AlAsInP (Pmm2); GGA-PBE; transverse speed of sound in a polycrystal 2.902 km/s; elastic Debye temperature 329.8 K
Nb2Se5 (I4/mmm), at a pressure of 7.5 GPa; r²SCAN; density of states within about 0.2 eV of the Fermi level 0.641 states/eV per atom
Co9FeMnPt (P3m1); PET-OMat-S (machine-learned potential); volume 11.6 Å³ per atom
NaCl-type LuN; rev-vdW-DF2; volume 13.2 Å³ per atom [experiment: volume 13.53 Å³/atom (diffraction)]
MoTaTe4 (P-6m2), +2% biaxial strain in the (0001) plane; rev-vdW-DF2; strain normal to the (0001) plane -1.314 %
Sr2TlAsI2 (P-6m2); PET-MAD-S 1.6 (machine-learned potential); bulk modulus 25 GPa
Ag3Bi2SbSe6 (P-3m1); r²SCAN; lattice constant a 4.146 Å; lattice constant c 19.75 Å; density 7.554 g/cm³; mean distance to the nearest neighbour 2.886 Å
Cd2AsBr (P3m1), +1% biaxial strain in the (0001) plane; GGA-PBE; volume 33.5 Å³ per atom
MoS5SeW2, 2D sheet, uniaxially strained by -0.5% along a shortest lattice vector; HSE06@PBE (remark: doubtful); electron affinity 3.62 eV
Ag5In4Sn (Cm), -2% biaxial strain in the (010) plane; r²SCAN (remark: doubtful); energy relative to the unstrained cell 3.473 meV/atom
Sr2N (R-3m); r²SCAN; density 3.504 g/cm³; mean distance to the nearest neighbour 2.605 Å; lattice constant a 3.841 Å; lattice constant c 21.06 Å; mean distance from the Sr site to its 3 nearest neighbours 2.605 Å [experiment: density 3.547 g/cm³ (X-ray), a = 3.85 Å]
FeNbO6Pb2 (P4/mmm); GGA-PBEsol; lattice constant a 3.952 Å; lattice constant c 7.920 Å; density 8.851 g/cm³; mean distance to the nearest neighbour 2.105 Å; shortest distance from O to its first shell of neighbours 1.974 Å; longest distance from O to its first shell of neighbours 1.986 Å [experiment: PbNb0.5Fe0.5O3 (alloy, rhombohedral perovskite, R3m): density 8.47 g/cm³ (ceramic, 298 K, X-ray density, X-ray diffraction)]
N4Ta3W (Imm2); r²SCAN; volume 10.7 Å³ per atom
C5MoZr4 (R-3m); r²SCAN; volume 12.5 Å³ per atom
FeIr3 (Pm-3m); LDA (remark: not the ground state; doubtful); mean Fermi velocity 3.494 10⁵ m/s
C6PbSi5 (Cm); GGA-PBEsol; hole mass (harmonic mean over directions) 0.506 m_e
B2 CoFe (Pm-3m); r2SCAN+rVV10; bulk modulus 202 GPa [experiment: bulk modulus 188 GPa (300 K)]
Mg2MnFeO6 (P4/mmm); LDA; density of states within about 0.2 eV of the Fermi level 0.392 states/eV per atom; spin polarisation near the Fermi level 16.48 %; largest spin moment on one atom 2.427 μB
BaSi2 (P6/mmm); GGA-PBEsol (remark: without LO-TO splitting); highest zone-center phonon frequency 438 cm⁻¹ [experiment: BaSi2 (orthorhombic, Pnma): highest zone-centre phonon 486 cm⁻¹ (film, Raman microscopy)]
Ba3NbO7Rh (I4mm), under biaxial strain of +2.4% in the (100) plane; GGA-PBEsol; volume 15.2 Å³ per atom
CrO4Ta (I41md); mBJ; largest spin moment on one atom 2.751 μB
AsGaInP (I212121), [010] axis strained uniaxially by -1%; GGA-PBE; calculated smallest direct gap 0.218 eV
F5Ge2O (C2/m); GGA-PBEsol; density 4.634 g/cm³; mean distance to the nearest neighbour 1.841 Å; lattice constant a 8.544 Å; lattice constant b 6.230 Å; lattice constant c 7.715 Å; β of the conventional cell 116.6 °
L10 FePd, magnetic moments reversed on every other (001) plane; GGA-PBEsol; volume 13.3 Å³ per atom